First-principles data

1. BaMgNa$_2$V$_2$O$_8$ (P$\bar{3}$): PET-OMAD-S (machine-learned potential) B$_0$ 72 GPa
2. TaW5 (Cmmm), at 3 GPa: r²SCAN D(E) averaged from about 0.2 eV below to about 0.2 eV above E$_F$ 0.341 states/eV per atom
3. GeSnO4 (Cc): GGA-PBEsol frequency of the lowest Γ-point optical mode (negative values denote imaginary frequencies) 19.48 cm^-1, one-third of the trace of the high-frequency dielectric tensor 2.964, direction-averaged n(0) 1.722
4. ordered Cd$_{0.5}$Hg$_{0.5}$Se$_{0.5}$Te$_{0.5}$ (Pm), +0.8% strain applied along the [001] axis: sX-LDA theoretical E$_g$ (direct) 0.314 eV
5. WNi$_3$ (Pm$\bar{3}$m): MACE-MPA-0 (machine-learned potential) longitudinal acoustic velocity (polycrystalline average) 4.884 km s⁻¹, transverse wave speed c$_T$ in a polycrystalline solid 2.258 km s⁻¹, elastic Debye temperature θ$_D$ 330.8 K
6. xenon dibromide (I4/mmm): SevenNet-0+D3(BJ) (machine-learned potential) (remark: doubtful: it relaxed to a cell whose proportions differ from the given one's by over 8%) E$_{form}$ 0.0 eV atom⁻¹
7. scheelite strontium tungstate (I4$_1$/a), -1.5% strain applied along the [110] axis: MACE-MPA-0 (machine-learned potential) E$_{strained}$ − E$_{unstrained}$ 0.960 meV per atom, tension-positive uniaxial stress -1.324 GPa
8. BaIn$_2$O$_4$ (I4$_1$/amd): HSE theoretical E$_g$ (direct) 3.275 eV, modulus of rigidity (Hill average) 28.37 GPa, E$_{VRH}$ 79.04 GPa, Poisson's ratio ν$_H$ in the Hill approximation 0.393, longitudinal acoustic velocity (polycrystalline average) 5.016 km s⁻¹, transverse wave speed c$_T$ in a polycrystalline solid 2.105 km s⁻¹ [expt.: BaIn2O4 (monoclinic, P21/c): band gap = 2.8 eV (powder, diffuse reflectance)]